Simulation summary

[r2SCAN meta-GGA] In6S7 (P21/m): calculated Eg = 0.46 eV; vs measured: band gap 0.93 eV (optical band-edge spectroscopy)
[r2SCAN+rVV10] Ba3SrTe2Se2 (Pm): atomic volume = 38.0 Å³ per atom
[r2SCAN meta-GGA] Ti33GeSi14 (F222): atomic volume = 15.6 Å³ per atom
[DFT (PBEsol)] Ta4AuC2 (P63/mmc): atomic volume = 14.1 Å³ per atom
[r2SCAN meta-GGA] Hf2NbN3 (Cmcm): volumetric mass density = 11.99 g/cm^3, ΔE vs. competing phases = 58 meV per atom, crystal binding energy relative to isolated atoms = 7.29 eV/atom, DOS at the Fermi level = 0.29 per eV per atom
[r2SCAN meta-GGA] KHfO3 (Pm-3m): bulk modulus K = 147 GPa
[r2SCAN meta-GGA] Ruddlesden–Popper Sr3Ti2O7 (I4/mmm), (001) slab: IE (semilocal DFT) = 3.96 eV, semilocal electron affinity χ = E_vac − EC = 1.61 eV
[r2SCAN meta-GGA] Y2Pt2O7 (Fd-3m): ΔEf = -2.25 eV/atom
[r2SCAN meta-GGA] LiAgGa2O4 (P63/mmc): net magnetic moment μ = 0.00 μB per atom
[r2SCAN meta-GGA] langbeinite-type Cs2Mg2W3O12: shear modulus μ = 30 GPa, Young's modulus (Y) = 74 GPa
[r2SCAN+U (on a learned potential's structures, which DFT didn't relax again where its forces were small, with any size correction from that potential's own relaxations)] orthorhombic LaFeO3 (Pnma), ion: O, by: vacancy, directions: 3: 3D percolation barrier for vacancy-mediated O migration = 0.56 eV
[r2SCAN meta-GGA] NbCoGe (Pnma): atomic volume = 14.0 Å³ per atom
[r2SCAN meta-GGA] IrPtSi (F-43m): ΔEf = -0.74 eV/atom
[r2SCAN meta-GGA] Zn2MnTe3 (Cmc21): ΔEf = -0.57 eV/atom
[r2SCAN meta-GGA] Mg2TeS (Pnma): bulk modulus K = 42 GPa
[r2SCAN meta-GGA] BaSr3Te2Se2 (R-3m): ΔEf = -2.20 eV/atom
[r2SCAN+rVV10] Au3NbTe4 (P-43m), (100) slab (remark: may be polar): γ_surf = 0.54 J/m^2
[HSE06 hybrid DFT] LuAcS3 (Cmcm): calculated Eg = 1.71 eV
[r2SCAN meta-GGA] SrCu2HfO4 (P2/c): volumetric mass density = 6.17 g/cm^3, ΔE vs. competing phases = 103 meV per atom, crystal binding energy relative to isolated atoms = 5.79 eV/atom
[r2SCAN meta-GGA] HfTa (Cmmm): atomic volume = 19.8 Å³ per atom
[r2SCAN meta-GGA] NaCl-type ThC: bulk modulus K = 139 GPa; vs measured: bulk modulus 109 GPa
[r2SCAN meta-GGA] Re4TcC3 (P3m1): bulk modulus K = 416 GPa
[r2SCAN meta-GGA] MgP2O6 (C2/c), (001) slab: γ_surf = 0.97 J/m^2
[r2SCAN+U] LiMg5NiScO8 (P4/mmm): shear modulus μ = 125 GPa, Young's modulus (Y) = 301 GPa
[G0W0 with the Bethe-Salpeter equation (from r2SCAN)] Zn8B12O25 (P-43m): calculated G0W0+BSE optical gap = 5.29 eV, calculated exciton binding energy Eb accounted for in the optical band gap = 0.76 eV
[r2SCAN meta-GGA] Ba2CuNbO6 (Fm-3m), (111) slab: adsorption energy of atomic hydrogen on a surface anion = -2.32 eV
[r2SCAN meta-GGA] Zr3SbO8 (P1), (31-1) slab: γ_surf = 1.10 J/m^2
[HSE06 hybrid DFT] BaSnTeSe (P4/nmm): calculated Eg = 1.06 eV
[r2SCAN meta-GGA] NiTi2Mo7S18 (Cm): net magnetic moment μ = 0.00 μB per atom
[r2SCAN meta-GGA] Co9Ge (Cmmm): bulk modulus K = 190 GPa
[r2SCAN+rVV10] BN (Fmm2), (010) slab: semilocal electron affinity χ = E_vac − EC = 1.89 eV, IE (semilocal DFT) = 5.85 eV; vs measured: BN (cubic, F-43m): electron affinity -0.3 eV
[r2SCAN meta-GGA] Nd2Os3B5 (C2), (100) slab: work function φ = 2.95 eV